Computed values

| compound | space group | case | theory | remark | result | measured |
|---|---|---|---|---|---|---|
| B25C6N25 | Imm2 | - | r2SCAN | - | net moment 0.00 μB/atom | - |
| orthorhombic BeB2ON2 | Cmc2_1 | - | r2SCAN | - | electronic permittivity by r2SCAN 3.94 | - |
| hexagonal BaSe2 (barium diselenide) | P6_3/mmc | - | HSE06+D3 | - | calculated least direct gap 2.55 eV; calculated band gap with spin-orbit coupling 2.31 eV; density 4.34 g/cm³; energy above competing phases 246 meV/atom | BaSe2 (ThC2 type, C2/c): density = 4.94 g/cm³ (X-ray diffraction) |
| orthorhombic Be2PCl | Pna2_1 | - | HSE06 | - | calculated band gap 4.10 eV | - |
| Sc2AlN | P63/mmc | - | r2SCAN | - | energy of formation -1.17 eV/atom | - |
| monoclinic lithium metatitanate | - | - | r2SCAN | - | calculated band gap 3.57 eV | - |
| tetragonal InBi (indium bismuthide) | P4/nmm | - | rev-vdW-DF2 | - | energy of formation 0.00 eV/atom | - |
| Sc4BiAs3 | Pm-3m | - | r²SCAN+rVV10 | - | net moment 0.00 μB/atom | - |
| monoclinic Pt5Ge2 | C2/c | H_i center | r2SCAN | in a cell of 14 atoms | binding energy of one added H atom -0.27 eV; volume that one added H atom takes up 2.8 Å³ | - |
| trigonal Ti2Ta5Ge2C6 | P-3m1 | - | r2SCAN | - | net moment 0.00 μB/atom | - |
| tetragonal Hf2HS | P4/nmm | - | r²SCAN+rVV10 | - | volume 15.0 Å³/atom | - |
| Sr5CuV3O13 | P63/m | - | r2SCAN | - | density 4.36 g/cm³; energy above competing phases -11 meV/atom; cohesive energy 5.84 eV/atom | - |
| monoclinic KZr2Se4 | P2_1/m | - | r²SCAN+rVV10 | - | density 4.48 g/cm³; energy above competing phases -21 meV/atom; cohesive energy 5.02 eV/atom; states at Fermi level 0.37 per eV per atom | - |
| orthorhombic Cs2Se2 | Pbam | H_i center | the study of a defect (r²SCAN+rVV10, against HSE06's band edges) | - | defect's formation energy in mid-gap, under the growth that favours it 0.77 eV; formation energy of interstitial H⁺ at the valence-band top 0.84 eV | - |
| monoclinic ordered MgIn0.2Ga1.2Al0.6Te4 | C2 | - | the study of doping limits (r²SCAN, against HSE06's band edges) | - | p-type doping limit above the valence-band top 0.82 eV; n-type doping limit below the conduction-band bottom 0.77 eV; lower doping limit 0.77 eV | - |
| LaZr2N4 | Fd-3m | - | r2SCAN | the magnetic order is undecided | largest atomic moment 0.12 μB; magnetisation 0.05 T; size of the spin polarisation at Fermi level 21 %; lead of parallel spins over the best other order 2 meV per magnetic atom | - |
| triclinic copper tungstate | - | - | HSE06 | - | calculated least direct gap 3.60 eV | - |
| BiSbS3 | Pnma | - | r²SCAN+rVV10 | - | density 5.72 g/cm³; energy above competing phases 2 meV/atom; cohesive energy 3.30 eV/atom | - |
| orthorhombic NaB6 | Cmmm | - | r2SCAN | - | net moment 0.00 μB/atom | - |
| monoclinic CdSiTe3 | C2/m | - | r²SCAN+rVV10 | - | density 5.03 g/cm³; energy above competing phases 186 meV/atom; cohesive energy 2.78 eV/atom | - |
| triclinic CuReO4 (copper(I) perrhenate) | P-1 | - | r²SCAN+U+rVV10 | - | volume 13.0 Å³/atom | - |
| hexagonal HfO2 (hafnium oxide) | P6_3/mmc | (10-11)-oriented surface | r²SCAN+rVV10 | perhaps lowered by a distortion | surface energy 0.17 J/m2 | - |
| orthorhombic La5Ni2Si3 | Cmcm | - | r2SCAN | - | density 6.03 g/cm³; energy above competing phases 43 meV/atom; cohesive energy 4.92 eV/atom; states at Fermi level 0.69 per eV per atom | - |
| cubic SnI4 (tin(IV) iodide) | Pa-3 | - | HSE06+D3 | - | volume 42.4 Å³/atom | volume = 46.07 Å³/atom (diffraction) |
| Cd11Zn4InPTe15 | Cm | - | HSEsol | - | net moment 0.00 μB/atom | - |
| hexagonal Ba3GaN3 | P6_3/m | - | r2SCAN | - | energy of formation -0.69 eV/atom | - |
| monoclinic Sr2CeOsO6 | P2_1/c | - | r2SCAN | - | largest atomic moment 1.00 μB; magnetisation 0.00 T; lead of parallel spins over the best other order -2 meV per magnetic atom | - |
| trigonal TaV13S26 | P-3 | - | r2SCAN | - | density 3.82 g/cm³; energy above competing phases 36 meV/atom; cohesive energy 4.72 eV/atom; states at Fermi level 0.19 per eV per atom | - |
| Sc3Al2 | P42/mnm | - | PBEsol | - | shear modulus 50 GPa; Young's modulus 123 GPa | - |
| SrCaO2 | R-3m | - | r2SCAN | - | net moment 0.00 μB/atom | - |
| triclinic Be2In3Al2Si2N9 | P1 | no spin | r2SCAN | - | volume 10.8 Å³/atom | - |
| cubic Na2Sn2W3O12 | I2_13 | - | r2SCAN | - | electron self-trapping energy 1.20 eV; depth of the self-trapped electron's level 2.67 eV; self-trapping energy of an electron on a metal or metalloid 1.20 eV | - |